DFT results

triclinic C₉H₈BrNO₂ (P1̄), under 8 GPa; MS0; computed smallest direct gap 1.648 eV
rhombohedral BaB₂GeO₆ (R3̄); DD-r2SCANH; computed smallest direct gap 8.076 eV
Sr2PdH4 (I4/mmm); evGW0@r2SCAN; computed smallest direct gap 1.730 eV
BiSeBr (P21/m); DFT-LDA; computed smallest direct gap 1.165 eV [measured: BiSeBr (Pnma): smallest direct gap 1.54 eV (film, room-temperature photoluminescence peak)]
triclinic C₆H₈B₂O₄ (P1̄), (010) in-plane biaxial strain of +2.4%; GW (G₀W₀@r2SCAN); computed smallest direct gap 5.971 eV
triclinic C₂H₇N₃S₂ (P1̄), under 1 GPa; SOGGA; computed smallest direct gap 1.422 eV
orthorhombic AlB₄As₃P₂ (Fmm2); HSE06 hybrid DFT; computed smallest direct gap 0.829 eV
α-BeO, +5.4% shear, axes [112̄0] and [11̄00]; DSH; computed smallest direct gap 11.34 eV [measured: unstrained BeO (wurtzite, P63mc): band gap 10.6 eV]
tetragonal AlHf₂NbO₈ (I4̄m2), (001) in-plane biaxial strain of -0.8%; HSE06 hybrid DFT; computed smallest direct gap 4.116 eV; median energy of the optical transitions 10.34 eV; energy relative to the unstrained cell 2.071 meV/atom; mean in-plane stress, positive in tension -3.204 GPa
monoclinic InGeS₃ (C2/m), under 1.5 GPa; evGW0@r2SCAN; computed smallest direct gap 2.327 eV
C4H4N6O5 (P21/c); DFT-LDA; computed smallest direct gap 1.520 eV
monoclinic Sr₂Y₂O₂S₃ (C2/m); HSE06 hybrid DFT; computed smallest direct gap 3.490 eV
Zn4AlGaO7 (P63/mmc); DFT (PBEsol); computed smallest direct gap 1.183 eV
trigonal Sn₄GeS₄Se₆ (P3m1); HSE06+D3; computed smallest direct gap 1.131 eV; hole mass (harmonic mean over directions) 0.524 m_e
orthorhombic Pb₂MgSe₃ (Immm), (001) in-plane biaxial strain of +3%; r2SCAN meta-GGA; computed smallest direct gap 1.435 eV
trigonal Na₂BeGeP₂ (P3m1), at the lattice parameters of Na₂BeGeAs₂; HSE06 hybrid DFT; computed smallest direct gap 1.879 eV
trigonal ordered Ga₀.₅Al₀.₅As (P3m1), at the lattice parameters of GaAlP₂; TM; computed smallest direct gap 1.420 eV
orthorhombic InAl₄AsSb₄ (Imm2); B3LYP; computed smallest direct gap 1.902 eV
tetragonal CsLaSi₂O₆ (P4/mmm), at the lattice parameters of CsLaGe₂O₆; HSEsol; computed smallest direct gap 1.832 eV
monoclinic Bi₂WO₆ (C2/m), (100) in-plane biaxial strain of -3%; vdW-DF-C09; computed smallest direct gap 2.129 eV
8H-ZnS (P63mc), +2.4% biaxial strain in the (11-20) plane; HSE06 hybrid DFT; computed smallest direct gap 3.020 eV; energy relative to the unstrained cell 8.934 meV/atom; mean in-plane stress, positive in tension 3.150 GPa [measured: unstrained ZnS (8H, P63mc): band gap 3.83 eV]
Ba3ZnSe4 (R-3c); DFT (PBEsol); computed smallest direct gap 1.706 eV
monoclinic GaAl₄BP₆ (Cm); HSE06 hybrid DFT; computed smallest direct gap 1.894 eV; hole mass (harmonic mean over directions) 0.384 m_e
K4Cd4As2BiSb (I4mm), -2.4% biaxial strain in the (110) plane; HSE06 hybrid DFT; computed smallest direct gap 0.547 eV; energy relative to the unstrained cell 6.764 meV/atom; mean in-plane stress, positive in tension -1.565 GPa